GdMnRuGe2 [I-4m2] by MACE-MPA-0 (machine-learned potential) (remark: not the ground state) => cell volume per atom 17.7 Å3/atom
Fe5PtPdNi3 [Amm2] by HSE06 hybrid DFT => calculated energy band gap 0.00 eV
CuAgAl2S2Te2 [P1], ordered, space group P1, 58% unlike pairs by OFR2 (remark: doubtful: it includes the strain energy of another functional's geometry) => energy difference ΔE with respect to the P1 arrangement having 67% dissimilar-atom pairs 16.92 meV/atom
Al2TeO6 [P-31m], -1.5% biaxial strain in the (11-20) plane by HSE06 hybrid DFT => calculated energy band gap 3.99 eV
ZnBi2 [P6/mmm] by SevenNet-0 (machine-learned potential) (remark: doubtful: it relaxed to a cell whose proportions differ from the given one's by over 8%; without LO-TO splitting) => highest-frequency Γ mode without LO–TO splitting 57 1/cm
SrWF6 [P312] by PET-MAD-S 1.6 (machine-learned potential) => cell volume per atom 17.0 Å3/atom
Pb4ZnSeTe4 [Cm] by r2SCAN meta-GGA => Debye temperature from elastic wave velocities 134.2 K
HfFeNi6 [P4/mmm] by DFT (PBEsol) => average DOS within approximately ±0.2 eV of the Fermi level 0.558 states/eV per atom, spin polarization near the Fermi level -37.06 %, largest on-site spin moment 3.022 μB
Ti2Nb3Cu5 [P4/mmm] by rVV10 => average DOS within approximately ±0.2 eV of the Fermi level 1.021 states/eV per atom
Hf2TiMoO8 [C2/m] by DFT (PBEsol) => average DOS within approximately ±0.4 eV of the Fermi level 0.276 states/eV per atom, spin polarization near the Fermi level 87.44 %, largest on-site spin moment 1.529 μB
SnSi6C3Ge4 [Cm], +1.5% uniaxial strain along [100] by DFT (PBEsol) => cell volume per atom 16.2 Å3/atom
V6MnCo [Pm-3] by DFT (PBEsol) => cell volume per atom 12.1 Å3/atom
Hf2Mo3N4 [P-3m1] by rVV10 (remark: doubtful: it includes the strain energy of another functional's geometry) => heat of formation -0.85 eV/atom
Ra2LaOsO6 [Fm-3m], +2% (001) biaxial strain by DFT (PBEsol) => reflectance (589 nm) 20.34 %, n(589 nm) 2.642, extinction coefficient k at 589 nm 0.045, n(193 nm) 2.590, extinction coefficient k at 193 nm 1.595
Mn4RhPdNi2 [Cmmm], under 10 GPa by r2SCAN meta-GGA => average DOS within approximately ±0.2 eV of the Fermi level 0.788 states/eV per atom, spin polarization near the Fermi level 20.37 %, largest on-site spin moment 3.448 μB
Ba4MgZn3Ge4 [Imm2] by DFT (PBEsol) => average DOS within approximately ±0.4 eV of the Fermi level 0.384 states/eV per atom, G_Hill 28.24 GPa, aggregate Young's modulus Y (VRH) 69.34 GPa, Hill-averaged Poisson ratio 0.228, longitudinal acoustic velocity (polycrystalline average) 3.872 km/s, polycrystalline transverse sound velocity 2.299 km/s
Co2CuIn2 [I4/mmm] by PBEsol+SOC => average DOS within approximately ±0.2 eV of the Fermi level 0.890 states/eV per atom, largest on-site spin moment 1.493 μB, largest absolute orbital contribution to an atom's magnetic moment 0.075 μB
AlSiO3 [P-31m], +2% uniaxial deformation along [1-100], cell otherwise fixed by HSE06+BSE => EX (lowest bright state) 5.764 eV, refractive index at 589 nm including excitonic effects 1.850
H8As2ClF [F-43m] by DFT (PBEsol) => calculated energy band gap 4.62 eV
LiCd2GaSe4 [I-42m] by MACE-MPA-0+D3(BJ) (machine-learned potential) => G_Hill 14.89 GPa, aggregate Young's modulus Y (VRH) 40.01 GPa, elastic tensor component C11 52.38 GPa, elastic tensor component C12 34.09 GPa, elastic tensor component C13 38.55 GPa, elastic tensor component C33 58.05 GPa
CoNiAl2 [P4/mmm] by SevenNet-0 (machine-learned potential) => cell volume per atom 11.9 Å3/atom
Sc3As2S [P6_3/mmc] by PET-OMat-S (machine-learned potential) => cell volume per atom 19.9 Å3/atom
NiAgBr6 [C2/m] by r2SCAN+D3(BJ) => average DOS within approximately ±0.2 eV of the Fermi level 0.615 states/eV per atom
Mo2TiS6 [P-31m] by DFT-LDA => calculated energy band gap 0.00 eV
ordered PbS0.5Te0.5 [I-42d] by r2SCAN meta-GGA (remark: doubtful) => conduction-band effective mass 0.46 m₀
BNH5F [Cmc2_1] by DFT-LDA => cell volume per atom 6.9 Å3/atom
Mg5SSeTe3 [R3m] by r2SCAN meta-GGA => cell volume per atom 29.7 Å3/atom
Ge2SnSSe2 [C2], ordered, space group C2, 50% unlike pairs by HSEsol (remark: doubtful: it includes the strain energy of another functional's geometry) => ΔE relative to the Imm2 configuration -2.379 meV/atom
K3InF6 [I4/m] by HSE06 hybrid DFT => calculated Eg^dir 7.674 eV
In6WO12 [R-3], under uniaxial strain of +2.4% in the [0001] direction by DFT (PBEsol) => cell volume per atom 12.5 Å3/atom [experiment: unstrained In6WO12 (R-3): volume = 12.19 Å³/atom (diffraction)]
Hf4Ru3Co [Pmmm], +1% biaxial strain in the (001) plane, other dimensions held by MS0 => total magnetic moment per atom 0.16 μB/atom
Sc2SSe2 [R3m] by vdW-DF2 => heat of formation -1.83 eV/atom